Computed values

PBE run on rock-salt HfN (Fm-3m) finished: volume = 11.7 Å³ per atom; vs lab value: volume 11.53 Å³/atom (diffraction)
r2SCAN run on Mg₂TiSiO₆ (R3̄), ordered R3̄ structure with 100% unlike-atom pairs finished: volume = 9.5 Å³ per atom
r2SCAN run on delta′-niobium nitride finished: volume = 10.9 Å³ per atom; vs lab value: volume 10.55 Å³/atom (diffraction)
PET-OMAD-S (machine-learned potential) run on Ga₆PAs₄Sb (R3) finished: volume = 23.1 Å³ per atom
MACE-MPA-0 (machine-learned potential) run on CuAuO₂ (P3̄m1) finished: volume = 12.0 Å³ per atom
SevenNet-l3i5+D3(BJ) (machine-learned potential) run on BaSrZrSnO₆ (F4̄3m) finished: volume = 14.4 Å³ per atom
PBEsol run on LuIn₃ (Pm3̄m) finished: volume = 23.2 Å³ per atom; vs lab value: volume 23.59 Å³/atom (diffraction)
PET-OMat-S (machine-learned potential) run on TaTiSi4 (Amm2) finished: volume = 14.7 Å³ per atom
PBE run on KCrSe₂ (R3̄m), under biaxial strain of +1.5% in the (0001) plane finished: volume = 24.4 Å³ per atom
PET-OMat-S (machine-learned potential) run on IrCuAl₆ (P6̄m2), at a pressure of 1.5 GPa finished: volume = 15.5 Å³ per atom
PBE run on ordered PbS₀.₂₅Se₀.₅Te₀.₂₅ (R3m), under biaxial strain of -0.5% in the (0001) plane finished: volume = 30.4 Å³ per atom
Stillinger-Weber (force field) run on ordered Cd₀.₅Hg₀.₅Se₀.₅Te₀.₅ (P3m1) finished: volume = 30.9 Å³ per atom
MACE-MPA-0 (machine-learned potential) run on HfZrTi2Nb2N6 (P3m1), +2.4% biaxial strain in the (0001) plane finished: volume = 11.1 Å³ per atom
rVV10 run on PbSnO2 (Cmc21), at 3 GPa finished: volume = 17.6 Å³ per atom
PBE run on iron (Fe) (I4/mmm), under biaxial strain of -3.6% in the (110) plane finished: volume = 10.4 Å³ per atom; vs lab value: unstrained Fe (Im-3m): volume 11.78 Å³/atom (298 K, diffraction)
SCAN run on CuAu-ordered Al₀.₅Ga₀.₅As (P4̄m2) finished: volume = 22.8 Å³ per atom
PBEsol run on ordered GeZr₀.₅Ti₀.₅O₃ (P4/mmm), at a pressure of 8 GPa finished: volume = 12.1 Å³ per atom
PBEsol+D3 run on ordered Ga₀.₅Al₀.₅Sb (P3m1) finished: volume = 28.9 Å³ per atom
PBE run on defect stannite zinc indium selenide (I4̄2m) finished: volume = 28.5 Å³ per atom; vs lab value: ZnIn2Se4 (I-4): volume 26.60 Å³/atom (diffraction)
PBEsol run on hcp Hf (P63/mmc), -1.5% biaxial strain in the (10-10) plane finished: volume = 21.1 Å³ per atom; vs lab value: unstrained Hf (P63/mmc): volume 22.35 Å³/atom (diffraction)
PBEsol run on ordered NiGe₀.₅Si₀.₅ (Pmc2₁) finished: volume = 12.5 Å³ per atom
r2SCAN run on AgInSn (Amm2) finished: volume = 23.1 Å³ per atom
LDA run on ZnTe (F-43m) finished: volume = 27.1 Å³ per atom; vs lab value: volume 28.22 Å³/atom (diffraction)
PET-OMat-S (machine-learned potential) run on MnFe₂CoNi₈ (Pmm2), +1.2% [010] uniaxial strain finished: volume = 11.1 Å³ per atom
PW91 run on ordered Sn₀.₈Ge₀.₂Se₀.₂Te₀.₈ (R3m) finished: volume = 31.5 Å³ per atom
GFN1-xTB (tight binding) run on InAl₂P₃ (Cmc2₁), under biaxial strain of -2.25% in the (001) plane finished: volume = 22.2 Å³ per atom
PBE+U run on LiCdVF6 (P-31c) finished: volume = 12.8 Å³ per atom
PET-MAD-S 1.6 (machine-learned potential) run on Ag3AuCu2Sn2 (Pm), -1.5% biaxial strain in the (010) plane finished: volume = 17.3 Å³ per atom
PBE run on ordered Hf₀.₅Zr₀.₅Si₀.₅Ge₀.₅ (Pmm2) finished: volume = 18.6 Å³ per atom
PBE run on sodium oxide (Na₂O) (Pn3̄m) finished: volume = 21.6 Å³ per atom; vs lab value: Na2O (Fm-3m): volume 14.25 Å³/atom (diffraction)
PBE run on calcite-type AlBO3 (R-3c) finished: volume = 8.1 Å³ per atom; vs lab value: volume 7.91 Å³/atom (diffraction)
rSCAN run on cubic barium titanate finished: volume = 12.8 Å³ per atom; vs lab value: volume 12.87 Å³/atom (diffraction)